Simulation summary

B2NP [P-4m2] | PBE0 | calculated smallest direct gap 2.121 eV
β-V2O5, +1.2% [100] uniaxial strain | HSEsol | calculated smallest direct gap 3.200 eV; vs lab value: unstrained V2O5 (Pmmn): smallest direct gap = 2.3 eV (powder, diffuse reflectance)
PtTeI2 [P2_1/m] | DFT-HSE06 | calculated smallest direct gap 1.307 eV
InGaAl2N4 [I-42m], (001) in-plane biaxial strain of +1.2% | evGW0@r2SCAN | calculated smallest direct gap 3.333 eV
Al2CTe [I-42d] | GW (G0W0@HSE06) | calculated smallest direct gap 1.540 eV
MgIn2GeN4 [I-42m], (100) in-plane biaxial strain of -1.5% | MS1 | calculated smallest direct gap 1.022 eV
Mg2TaN3 [C2/c] | mBJ | calculated smallest direct gap 3.219 eV
MgZnGeO4 [Imma] | DFT-HSE06 | calculated smallest direct gap 4.207 eV
LiBaAs [P-6m2] | SCAN | calculated smallest direct gap 0.942 eV
WSCl4 [P-1], under 1 GPa | HSE06+D3(BJ) | calculated smallest direct gap 2.675 eV
Mg3ZnSe4 [R-3m], at 5 GPa | RS-DDH | calculated smallest direct gap 2.365 eV
β-As2Te3, (0001) in-plane biaxial strain of -1.6% | BEEF-vdW | calculated smallest direct gap 0.428 eV; vs lab value: unstrained As2Te3 (C2/m): band gap = 0.43 eV